When orthorhombic ZrMoS4 in Pmma, No. 51 is calculated with r2SCAN+rVV10, the theoretical VBM–CBM gap is 0.00 eV.
When substitutional Se on the I site in cubic LiCu3I4 in P-43m, No. 215 (1 of 16 replaced) is calculated with GGA-PBEsol, the theoretical largest spacing between adjacent energy levels near the Fermi level is 1.610 eV and the theoretical E_LUMO − E_HOMO is 0.000 eV.
We ran r2SCAN+D3(BJ) on a nanosheet of 1T-titanium diselenide (N = 5 layers) and found that its average nearest-neighbor distance ⟨dNN⟩ is 2.547 Å, its out-of-plane distance between the outermost atoms is 27.29 Å and its mean interlayer spacing ⟨d⟩ is 6.058 Å.
We ran GGA-PBEsol on the cubic iron monoaluminide(110) surface in Pm-3m, No. 221 (slab thickness = 10.2 Å) and found that its density of electronic states g(E) within roughly 0.2 eV on either side of the Fermi level is 1.035 states/eV per atom, its spin polarisation of the electronic states near the Fermi level is -49.61 % and its maximum spin magnetic moment on a single atom is 2.051 Bohr magnetons.
We ran LDA on orthorhombic AgBiS in Pnma, No. 62 and found that its theoretical E_LUMO − E_HOMO is 0.000 eV.
When hexagonal rubidium nickel chloride in P63/mmc, No. 194 is calculated with GGA-PBE, the cell parameter a is 7.097 Å and the lattice constant c is 5.968 Å. In experiments on it, a = 6.955, c = 5.906 Å (diffraction).
We ran GGA-PBE on the orthorhombic InGaAlAs3(100) surface in Imm2, No. 44 (slab thickness = 6.2 Å) and found that its EA is 4.69 eV.
We ran optB86b-vdW on a neutral Sn vacancy in SnSi2CGe2 in P3m1 (24-atom cell) and found that its theoretical E_LUMO − E_HOMO is 0.000 eV.
When a slab cut parallel to the (110) plane of PbSnTe2 (~10 Å thick ({100} of the parent cubic lattice), outermost Sn replaced by Pt) is calculated with LDA, the vacuum work function is 4.95 eV.
We ran GGA-PBEsol on the orthorhombic ZnBi(010) surface in Pbca, No. 61 (slab thickness = 7.9 Å) and found that its EA is 4.14 eV.
When the trigonal ordered Mg0.5Zn0.5O(11-20) surface in P3m1, No. 156 (slab thickness = 9.8 Å) is calculated with GGA-PBEsol, the γ_surf is 1.23 J m⁻².
When trigonal TiGeSi2C2Sn2 in P3m1, No. 156 is calculated with SevenNet-l3i5 (machine-learned potential), the ΔHf is 0.50 eV atom⁻¹.
When the tetragonal Ru2HgSi(110) surface in P4/mmm, No. 123 (slab thickness = 6.2 Å) is calculated with GGA-PBE, the theoretical VBM–CBM gap is 0.00 eV.
We ran GGA-PBEsol on the (11-20) surface of GeMg2Se3 in P-3m1 (7.9 Å film) and found that its γ_surf is 0.59 J m⁻².
When substitutional In on the Si site (site 2 of 2) in tetragonal LaSi2TaO8 in I-4m2, No. 119 (1 of 6 replaced) is calculated with MACE-MPA-0 (machine-learned potential), the substitution energy is 4.11 eV.
We ran LAK on substitutional B on the C site (site 1 of 2) in trigonal Si2CGe in P3m1, No. 156 (1 of 8 replaced) (remark: doubtful) and found that its density of electronic states g(E) within roughly 0.4 eV on either side of the Fermi level is 0.069 states/eV per atom.